Within B1WC, Cs1 H1 K1 Sb1 (No. 156) is found to have a computed direct band gap of 2.147 eV. ordered Sn$_{0.1}$Ge$_{0.3}$Si$_{0.6}$ (No. 160) (+1.2% biaxial strain parallel to (0001)) was studied in r²SCAN0, where its computed direct band gap equals 1.558 eV, its strain energy per atom equals 4.062 meV per atom and its direction-averaged in-plane stress σ$_{ip}$ (positive for tension) equals 2.418 GPa. Within TM, O4 Si1 Zn2 (No. 121) (at 12 GPa) (remark: doubtful: it relaxed to a cell whose proportions differ from the given one's by over 8%) is found to have a computed direct band gap of 3.459 eV. In the lab, O4 Si1 Zn2 (willemite, R-3) at ambient pressure shows a band gap of 5.4 eV. ordered ZnSe$_{0.75}$Te$_{0.25}$ (No. 25) was studied in SOGGA11-X, where its computed direct band gap equals 3.929 eV. K2ZnO2 (Ibam) was studied in DD-RSH-CAM, where its computed direct band gap equals 5.756 eV. ordered InAs$_{0.25}$Sb$_{0.75}$ (No. 115) was studied in HSE06, where its computed direct band gap equals 0.206 eV. Ag2 Ba1 F8 Ti1 (No. 10) (at 4 GPa) was studied in HSE06, where its computed direct band gap equals 3.615 eV. orthorhombic LaInO3 (Pnma) was studied in r²SCAN+D4, where its computed direct band gap equals 3.497 eV. Na2CdSnS4 (I-4) (+2.25% shear strain between [110] and [001]) was studied in r²SCAN+D3(BJ), where its computed direct band gap equals 2.439 eV. Within SCAN0, As2 Li4 Sr1 (No. 166) is found to have a computed direct band gap of 3.078 eV. ordered InP$_{0.4}$As$_{0.6}$ (No. 5) was studied in HSE06, where its computed direct band gap equals 0.765 eV. Measurements on InP0.4As0.6 (alloy, F-43m) find a band gap of 0.79 eV (film, 77 K, photoluminescence). half-Heusler YPdSb (F-43m) was studied in r2SCAN, where its computed direct band gap equals 1.162 eV. Within GW (G₀W₀@HSE06), ordered Ga$_{0.25}$Al$_{0.75}$N (No. 160) (at 12 GPa) is found to have a computed direct band gap of 5.534 eV. When Ga0.25Al0.75N (alloy, wurtzite, P63mc) is measured, the band gap is 5.25 eV (film, 300 K, deep-UV photoluminescence). Within B1WC, Ga5N2As3 (I-4m2) is found to have a computed direct band gap of 0.816 eV. ordered Mg$_{0.25}$Zn$_{0.75}$O (No. 63) was studied in rev-vdW-DF2, where its computed direct band gap equals 1.459 eV. Experimentally, Mg0.25Zn0.75O (alloy, P63mc) has a band gap of 3.83 eV (film, optical absorption). S2 Zr1 (No. 166) (+1% biaxial strain parallel to (0001)) was studied in HSE06+D3(BJ), where its computed direct band gap equals 2.111 eV, its strain energy per atom equals 2.286 meV per atom and its direction-averaged in-plane stress σ$_{ip}$ (positive for tension) equals 1.678 GPa. Within evGW@r²SCAN, PbCaS2 (R-3m) is found to have a computed direct band gap of 2.849 eV. Cl3 H4 N1 Sn1 (No. 146) was studied in HSE06+D3, where its computed direct band gap equals 3.487 eV. Within HSE06, YSc2AlN4 (R-3m) (-0.8% biaxial strain in the (10-10) plane) is found to have a computed direct band gap of 2.307 eV, a strain energy per atom of 2.019 meV per atom and a direction-averaged in-plane stress σ$_{ip}$ (positive for tension) of -3.626 GPa. O6 Pb2 Sc1 Ta1 (No. 123) was studied in HSE06, where its computed direct band gap equals 3.152 eV. Within HISS, ordered In$_{0.5}$Ga$_{0.5}$As (No. 8) is found to have a computed direct band gap of 1.096 eV. In experiments on In0.5Ga0.5As (alloy, F-43m), the band gap is 0.72 eV (polycrystal, 300 K, direct, n = 5e16 to 2.5e18 cm-3, photoconductivity). KTlGeCl6 (F-43m) was studied in HSE06, where its computed direct band gap equals 3.468 eV. Ag2 Pd3 Pt1 S6 (No. 164) (at 8 GPa) was studied in HSE06, where its computed direct band gap equals 1.170 eV. Within r²SCAN+D3(BJ), Au1 P1 S2 (No. 6) (-1% biaxial strain parallel to (100)) is found to have a computed direct band gap of 1.099 eV.